{"formula": "ScAuAl", "sg": "P-62c", "case": "Zn substituting for Au (Zn_Au) (next to 6 Al and 3 Sc), 1 of 12 replaced", "xc": "HSE", "electronic density of states near the Fermi level (within about 0.4 eV) [states/eV per atom]": 0.306}
{"formula": "double perovskite MgLa2GeO6", "case": "Ir substituting for Mg (Ir_Mg), 1 of 4 replaced", "xc": "r²SCAN", "ΔE_sub [eV]": 8.11}
{"formula": "ordered CdS0.6Se0.4", "sg": "Immm", "xc": "HSE", "computed band gap Eg [eV]": 0.65}
{"formula": "CsAgTeCl6", "sg": "P312", "xc": "GGA-PBEsol", "unit-cell edge length a [angstrom]": 6.926, "c lattice constant [angstrom]": 7.496, "calculated density [g/cm3]": 3.098, "average nearest-neighbor distance [angstrom]": 2.672, "shortest interatomic distance [angstrom]": 2.556}
{"formula": "ordered In0.2Ga0.8P0.4Sb0.6 (11-20) surface", "sg": "R3m", "case": "d_slab = 8.4 Å", "xc": "SG4", "remark": "doubtful: it includes the strain energy of another functional's geometry", "γ_surf [J m-2]": 0.51}
{"formula": "TiNb3Mo4", "sg": "Pmmm", "case": "Hf substituting for Nb (Hf_Nb) (site 1 of 2), 8.33% Hf-doped", "xc": "vdW-DF-cx", "electronic density of states near the Fermi level (within about 0.4 eV) [states/eV per atom]": 1.003}
{"formula": "Sn2S3Te", "sg": "P3m1", "case": "Se substituting for S (site 3 of 6), 1 in 18", "xc": "PET-OMAD-S (machine-learned potential)", "remark": "doubtful: it includes the strain energy of another functional's geometry", "ΔE_sub [eV]": 0.13}
{"formula": "ordered V2Mo0.5W0.5Ni", "sg": "Cmmm", "xc": "HSE12", "remark": "doubtful: the cells may be in different spin or electronic states, so their differences needn't come from the stated change", "electronic density of states near the Fermi level (within about 0.4 eV) [states/eV per atom]": 0.718, "ΔE_mix vs. P4/mmm V2MoNi and P4/mmm V2WNi [meV/atom]": 5.971}
{"formula": "NaFeGe2O6", "sg": "C2/c", "xc": "HSE", "remark": "not the ground state", "volume [Å³/atom]": 11.9}
{"formula": "MoNiAs", "sg": "P-62m", "xc": "N12", "remark": "doubtful: it includes the strain energy of another functional's geometry", "formation energy from the elements [eV atom⁻¹]": -0.44}
{"formula": "ordered CuGa0.5Al0.5Se2", "sg": "I-42m", "case": "Sn substituting for Al (Sn_Al), 1 of 5 replaced", "xc": "GGA-PBEsol", "remark": "doubtful: the moment doesn't fit the electron count, so bands are partly filled on this k-mesh", "net spin magnetization integrated over the cell [Bohr magnetons]": 0.628, "largest atomic spin magnetic moment [Bohr magnetons]": 0.081}
{"formula": "YRu4Sn6 (001) surface", "sg": "I-42m", "case": "d_slab = 14.7 Å", "xc": "HSE", "work function [eV]": 4.72}
{"formula": "ordered SrCaSi0.25Ge0.75", "sg": "I4mm", "xc": "SevenNet-l3i5 (machine-learned potential)", "bulk modulus K [GPa]": 32}
{"formula": "Fe3Pt5", "sg": "P2/m", "case": "Ir substituting for Pt (site 4 of 4), 1 in 20", "xc": "GGA-PBEsol", "unit-cell edge length a [angstrom]": 5.376, "b lattice parameter [angstrom]": 3.818, "c lattice constant [angstrom]": 5.390, "doped-site bond distance d_avg, averaged over the 12 nearest neighbours [angstrom]": 2.678, "relative change in mean atomic volume [%]": -0.346}
{"formula": "MgZn4O5", "sg": "Immm", "measured": "Zn0.8Mg0.2O (alloy, Fm-3m): smallest direct gap = 4.73 eV (film, abstract says band gap)", "xc": "HISS", "computed minimum direct energy gap [eV]": 4.211}
{"formula": "La3Rh2Ga3", "sg": "P-62m", "xc": "HSE", "formation energy from the elements [eV atom⁻¹]": -0.75}
{"formula": "Rb2NaRhCl6", "sg": "P-3m1", "case": "(11-20) surface, 10.4 Å film", "xc": "SG4", "ionization potential [eV]": 5.50}
{"formula": "BiSb7", "sg": "R3m", "xc": "r²SCAN", "mixing energy relative to Bi and Sb in the R-3m structure [meV/atom]": 0.626}
{"formula": "Cs2Hg3Ge2S8 (001) surface", "sg": "P-1", "case": "d_slab = 8.5 Å", "xc": "GGA-PBEsol", "computed band gap Eg [eV]": 1.96}
{"formula": "YCuAl", "sg": "P-62m", "case": "neutral Cu monovacancy (V_Cu) (next to 3 Al and 6 Y), cell size N_atoms = 27", "xc": "r²SCAN", "electronic density of states near the Fermi level (within about 0.4 eV) [states/eV per atom]": 0.549}
{"formula": "Ta2C", "sg": "Pnma", "measured": "Ta2C (P-3m1): formation enthalpy = -48.5 kcal/mol (298 K)", "xc": "LAK", "remark": "doubtful: it includes the strain energy of another functional's geometry", "formation energy from the elements [eV atom⁻¹]": -0.70}
{"formula": "PtCu2Al2", "sg": "P3m1", "xc": "GGA-PBEsol", "volume [Å³/atom]": 14.5}
{"formula": "CaHf4S8", "sg": "R-3m", "case": "Nb substituting for Hf (Nb_Hf) (site 1 of 2), 1 of 8 replaced", "xc": "GGA-PBEsol", "electronic density of states near the Fermi level (within about 0.4 eV) [states/eV per atom]": 0.310}
{"formula": "A15 Mo3Sn", "sg": "Pm-3n", "case": "Mn substituting for Sn, 1 in 8", "xc": "GGA-PBEsol", "electronic density of states near the Fermi level (within about 0.4 eV) [states/eV per atom]": 0.604, "spin polarization around the Fermi energy [%]": -2.04, "net spin magnetization integrated over the cell [Bohr magnetons]": 2.966, "largest atomic spin magnetic moment [Bohr magnetons]": 2.709}
{"formula": "ordered SnS1.5Se0.25Te0.25", "sg": "P3m1", "case": "Al substituting for Sn (Al_Sn) (site 4 of 4), 1 of 16 replaced", "xc": "OFR2", "remark": "doubtful: it includes the strain energy of another functional's geometry", "ΔE_sub [eV]": -0.79}
{"formula": "Li2AgAsS4", "sg": "I-42m", "xc": "r²SCAN", "average electron effective mass [m_0]": 0.62}
{"formula": "Sr2MgMoO6", "sg": "P-1", "case": "Cl substituting for O (site 1 of 3), 1 in 24", "xc": "mBEEF", "remark": "doubtful", "net spin magnetization integrated over the cell [Bohr magnetons]": 0.105, "largest atomic spin magnetic moment [Bohr magnetons]": 0.330}
{"formula": "TiNb2CN2 (110) surface", "sg": "I4/mmm", "case": "d_slab = 6.5 Å", "xc": "GGA-PBEsol", "work function [eV]": 3.17}
{"formula": "GaAl2As2Sb", "sg": "Imm2", "case": "In substituting for Ga (In_Ga), 1 of 9 replaced", "xc": "r²SCAN", "unit-cell edge length a [angstrom]": 4.135, "b lattice parameter [angstrom]": 12.42, "c lattice constant [angstrom]": 5.844, "doped-site bond distance d_avg, averaged over the 4 nearest neighbours [angstrom]": 2.673, "relative change in mean atomic volume [%]": 0.791}
{"formula": "SnS (001) surface", "sg": "P212121", "case": "d_slab = 8.3 Å", "measured": "SnS (Pnma): ionisation energy = 4.71 eV (single crystal, 300 K, XPS)", "xc": "HISS", "remark": "doubtful: the cells may differ in a second way, such as a distortion that only some of them made, so their differences needn't come from the stated change", "ionization potential [eV]": 5.56}
{"formula": "Ca3Mg2Ga", "sg": "C2/m", "xc": "r²SCAN", "unit-cell edge length a [angstrom]": 5.380, "b lattice parameter [angstrom]": 16.27, "c lattice constant [angstrom]": 7.811}
{"formula": "Hf4ON4", "sg": "I4/m", "xc": "GGA-PBEsol", "formation energy from the elements [eV atom⁻¹]": -2.16}